DFT results

Crystal; Symmetry; System; Functional; Remark; Theoretical band gap [eV]; lab value
TaN; I41md; +1% biaxial strain in the (001) plane; DFT-PBEsol; -; 0.62; unstrained TaN (ε, hexagonal B35): band gap 0 eV (a metal, no gap)
GaB5N4P2; No. 38; -; DFT (LDA); -; 0.89; -
sodium tetrafluoroaurate; No. 140; -; HSE06@PBE; -; 4.12; -
PbSnPSb; No. 160; -; PBE+D3(BJ); -; 0.38; -
BaTiSi3O9; P-6c2; -; r²SCANh; -; 4.66; -
ilmenite-type zinc metasilicate; -; -; HSE06+D4; -; 5.54; -
iron dioxide; No. 227; -; DFT-PBEsol; -; 0.00; -
Nb2MoVO8; No. 6; -; BLYP; -; 0.00; -
Ta4BC; No. 97; shear strain of +2.25% between the [001] and [100] directions; DFT-r2SCAN; -; 0.00; -
B3 aluminum antimonide; -; +0.8% uniaxial strain parallel to [110]; PBE+D3(BJ); -; 1.16; unstrained AlSb (F-43m): band gap 1.6 eV
Pb2CaMoO6; No. 225; -; HSE06@PBE; -; 3.47; -
alpha-gallium(III) oxide; No. 167; -; HSE06@PBE; -; 4.42; band gap 5.1 eV (α, corundum)
Lu3InGaN5; No. 160; -; DFT (LDA); -; 1.01; -
rock-salt strontium selenide; -; -; DFT-r2SCAN; -; 2.65; band gap 3.81 eV (NaCl type, single crystal, 2 K, indirect, X conduction band to Gamma valence band)
orthorhombic chromium vanadate; No. 63; -; DFT-PBE; not the ground state; 0.78; band gap 2.62 eV (orthorhombic CrVO4-type (phase III), powder, 300 K, optical absorption)
ordered BaZr0.5Ti0.5O3; No. 99; -; GW (G₀W₀@PBEsol); -; 4.03; BaZr0.5Ti0.5O3 (alloy, Pm-3m): band gap 3.3 eV (diffuse reflectance)
Ta2WMo2; Fmmm; +1.5% biaxial strain in the (001) plane; DFT-PBE; -; 0.00; -
Au3SbBi2; No. 156; -; WC; -; 0.00; -
Zr3Sn3N8; No. 160; at the lattice parameters of Zr3Ge3N8; HSE06@PBE; -; 1.57; -
pyrophanite (TiMnO3); -; -; DFT-PBE; not the ground state; 1.17; -
Sc2SeTe2; -; sheet, +3% uniaxial strain in its plane, at right angles to a shortest lattice vector; DFT-PBE; -; 0.72; -
beta-Si3N4; P63/m; +2% uniaxial strain along [11-20]; PBE0@PBE; -; 6.50; unstrained Si3N4 (amorphous): band gap 5.0 eV (stoichiometric)
cubic PbTiO3; Pm-3m; -; r²SCANh; -; 2.62; -
MgGa2SiO6; No. 187; -; DFT-PBEsol; -; 0.78; -